[DFT-PBEsol] Mg₂CdZnS₄ (Cm, monoclinic), at 3 gigapascals: computed band gap = 2.17 eV
[DFT-r2SCAN] Mg₈Cu₅AuGe₂ (C2/m, monoclinic), at 4 gigapascals: computed band gap = 0.00 eV
[PBE0] Mg2GeO4 (Fd-3m): computed band gap = 5.88 eV [measured: Mg2GeO4 (spinel, Fd-3m): optical gap 5.1 eV (film, spectroscopic ellipsometry)]
[SCAN0] PbSnO₃ (R3̄, rhombohedral), at 10 gigapascals: computed band gap = 4.50 eV [measured: PbSnO3 (Fd-3m) at ambient pressure: band gap 2.8 eV (powder, UV-vis diffuse reflectance)]
[DFT-HSE06] In3AlSb4 (Fmm2): computed band gap = 0.78 eV
[DFT-HSE06] Bi2Al3P3S3 (Pmm2): computed band gap = 0.34 eV
[DD-r2SCANH] Bi₂Si₂O₇ (C2/m, monoclinic), (001)-plane biaxial strain: -0.5%: computed band gap = 4.37 eV
[DFT-r2SCAN] Cu₄Co₈Sn₃Si (R3̄m, rhombohedral): computed band gap = 0.00 eV
[HSE06@PBE] zinc-blende GaN (F-43m): computed band gap = 3.02 eV [measured: band gap 3.3 eV (zincblende, 0 K, direct)]
[DFT-HSE06] CdZn₅SSe₅ (P3m1, trigonal): computed band gap = 2.31 eV
[M06-SX] NbMoB2 (Amm2): computed band gap = 0.00 eV
[WC] In6PAs5 (R3): computed band gap = 0.00 eV
[DFT-HSE06] Cd₃ZnHg₂O₆ (C2/m, monoclinic), C2/m configuration, 33% heteroatomic pairs: computed band gap = 1.45 eV
[DFT-HSE06] Li₂CdSiSe₃Te (Cm, monoclinic): computed band gap = 2.34 eV
[HSEsol+SOC] Zr₃Pt₂NiGe₃ (P3m1, trigonal): computed band gap = 1.04 eV
[DFT-HSE06] ZrSeTe (I212121): computed band gap = 1.73 eV